First-principles data

formula  symmetry  system  experiment  functional  remark  result
Sr3Ga2O6  I4/mmm  (001) surface  -  r2SCAN+rVV10  -  semilocal electron affinity 2.52 eV; semilocal ionisation energy 4.31 eV
Ruddlesden-Popper Ba<sub>3</sub>Zr<sub>2</sub>S<sub>7</sub>  #139  (001) surface plane  -  r²SCAN  -  surface energy 0.4 J/m2
Ag<sub>2</sub>HgSiSe<sub>3</sub>S  #31  (230) surface plane  -  r2SCAN+rVV10  perhaps lowered by a distortion  surface energy 0.3 J/m2
NdAuIn  #189  -  volume = 23.64 Å³/atom (diffraction)  r²SCAN  -  volume 24 Å³/atom
lanthanum stannate  #11  (101) surface plane  -  r2SCAN+rVV10  perhaps lowered by a distortion  surface energy 0.8 J/m2
hexagonal gallium mononitride  -  start: r²SCAN, carriers: holes  -  G0W0 from r2SCAN  -  hole mass by G0W0, in the lightest direction 1.40 mₑ; hole mass by G0W0, in the heaviest direction 1.53 mₑ; assured density-of-states mass of the holes by G0W0 2.21 mₑ; complexity factor of the holes by G0W0 1.8; assured complexity factor of the holes by G0W0 1.8
Tb<sub>2</sub>Co<sub>2</sub>Ni<sub>15</sub>  #166  -  -  r2SCAN, from the Fermi surface  -  mean plasma frequency 3.09 eV
cadmium diarsenide  #33  -  -  r2SCAN+rVV10  -  volume 27 Å³/atom
Sc<sub>2</sub>Pt<sub>3</sub>Si<sub>2</sub>  #55  (111) surface plane  -  r²SCAN  -  surface energy 1.8 J/m2
Sr<sub>2</sub>CrWO<sub>6</sub>  #12  -  -  r2SCANh  the magnetic order is undecided  largest atomic moment 2.24 μB; magnetisation 0.20 T; lead of parallel spins over the best other order 47 meV per magnetic atom
RbCrF6  R-3  -  -  r2SCAN+U  -  density 3.49 g/cm³; energy above competing phases -53 meV/atom
Zr<sub>4</sub>Cu<sub>3</sub>  #139  -  -  r²SCAN  -  density 7.24 g/cm³; energy above competing phases 29 meV/atom; cohesive energy 5.03 eV/atom; states at Fermi level 0.65 per eV per atom